AlGa2InS6 in R3 by SevenNet-0 (machine-learned potential) -> isotropic shear modulus μ (Hill approximation) 18.72 GPa, Young's modulus (Voigt–Reuss–Hill average) 51.78 GPa, single-crystal elastic constant C11 117.8 GPa, single-crystal elastic constant C12 77.37 GPa, single-crystal elastic constant C13 41.47 GPa, single-crystal elastic constant C33 112.3 GPa
SnO2 in P3221, in the TiO2 lattice by MACE-MPA-0 (machine-learned potential) -> isotropic shear modulus μ (Hill approximation) 4.32 GPa, Young's modulus (Voigt–Reuss–Hill average) 10.54 GPa, single-crystal elastic constant C11 17.27 GPa, single-crystal elastic constant C12 5.33 GPa, single-crystal elastic constant C13 -0.61 GPa, single-crystal elastic constant C33 15.10 GPa [experiment: unstrained SnO2 (P42/mnm): shear modulus = 101.7 GPa, Young's modulus = 262 GPa (single crystal, Voigt-Reuss-Hill average of ultrasonic elastic constants)]
SnIn3Pd8 in P-6m2 by MACE-MPA-0 (machine-learned potential) -> isotropic shear modulus μ (Hill approximation) 24.24 GPa, Young's modulus (Voigt–Reuss–Hill average) 68.13 GPa, single-crystal elastic constant C11 178.8 GPa, single-crystal elastic constant C12 135.6 GPa, single-crystal elastic constant C13 64.44 GPa, single-crystal elastic constant C33 198.0 GPa
AlGaIn2Se6 in P-6m2 by MACE-MPA-0 (machine-learned potential) -> isotropic shear modulus μ (Hill approximation) 13.58 GPa, Young's modulus (Voigt–Reuss–Hill average) 37.76 GPa, single-crystal elastic constant C11 77.78 GPa, single-crystal elastic constant C12 68.37 GPa, single-crystal elastic constant C13 32.43 GPa, single-crystal elastic constant C33 97.71 GPa